Simulation summary

tetragonal O2Zr, sheared by +3% between the [001] and [100] axes / PBE (remark: without LO-TO splitting) / maximum zone-center phonon frequency (no LO-TO splitting): 624 cm⁻¹; vs experiment: unstrained O2Zr (tetragonal, P42/nmc): highest zone-centre phonon 648 cm⁻¹ (powder, Raman spectroscopy)
NiAs-type AsTi, (0001) in-plane biaxial strain of -0.8% / LDA / average DOS within approximately ±0.2 eV of the Fermi level: 0.804 states/eV per atom / avg. Fermi velocity v_F: 3.022 10⁵ m/s / total energy per atom referenced to zero strain: 1.139 meV/atom / average in-plane normal stress (+ tensile, − compressive): -1.025 GPa
Al2InN4Sc (space group P2/m, No. 10) / LAK (remark: doubtful: it includes the strain energy of another functional's geometry) / formation enthalpy: -1.06 eV per atom
Ga5InN8Sc2 (space group P-42m, No. 111) / PBEsol / calculated electronic band gap: 2.02 eV
Pt2NiPdGe2Si2 (space group Pm), +4.5% shear strain between [100] and [001] / PBEsol / average DOS within approximately ±0.2 eV of the Fermi level: 0.296 states/eV per atom / total energy per atom referenced to zero strain: 9.490 meV/atom / shear component of the stress tensor: 4.557 GPa
AgGa4 (space group P-6m2, No. 187), with the lattice vectors of AgAl4 / PBEsol / mean NN distance: 2.804 angstrom / ⟨d⟩ from the Ga site to its 12 NNs: 2.853 angstrom
FeMnPdNi (space group Pmmm) / PBE / V/N: 13.1 Å³ per atom
MoTe6W2, two-dimensional structure / HSEsol / EA: 3.49 eV
ordered Si0.5Ge0.5 (space group Ama2, No. 40), uniaxial strain ∥ [100]: -1.6% / PBEsol / total energy per atom referenced to zero strain: 2.565 meV/atom / uniaxial tensile stress (negative in compression): -2.372 GPa
ZrMo3C2N2 (space group P-3m1), +1% biaxial strain in the (11-20) plane / PBEsol / average DOS within approximately ±0.2 eV of the Fermi level: 0.362 states/eV per atom / total energy per atom referenced to zero strain: 4.065 meV/atom / average in-plane normal stress (+ tensile, − compressive): 6.179 GPa
2H-BaCoO3 (space group P63/mmc, No. 194), (0001) in-plane biaxial strain of -1% / PET-OMat-S (machine-learned potential) / total energy per atom referenced to zero strain: 1.660 meV/atom / average in-plane normal stress (+ tensile, − compressive): -2.012 GPa
Fe2Ni (space group I4/mmm, No. 139) / WC / average DOS within approximately ±0.2 eV of the Fermi level: 0.820 states/eV per atom / avg. Fermi velocity v_F: 3.551 10⁵ m/s / spin polarization near E_F: -30.91 % / largest local spin magnetic moment μ_spin: 2.524 μ_B
Sn3SSe5 (space group R3), +1.5% biaxial strain in the (0001) plane, other dimensions held / LAK / hole conductivity effective mass (directional harmonic mean): 0.616 m0
Mn6N2PtRu (space group P4/mmm, No. 123) / PET-OMat-S (machine-learned potential) / V/N: 11.6 Å³ per atom
Br6PRb3 (space group Fm-3m, No. 225), at 1 GPa / HSE06 / calculated E_g^dir: 3.220 eV
cubic O2Ti (space group Fm-3m, No. 225) / GW (G₀W₀@LDA) / calculated electronic band gap: 2.33 eV; vs experiment: O2Ti (tetragonal): band gap 3.1 eV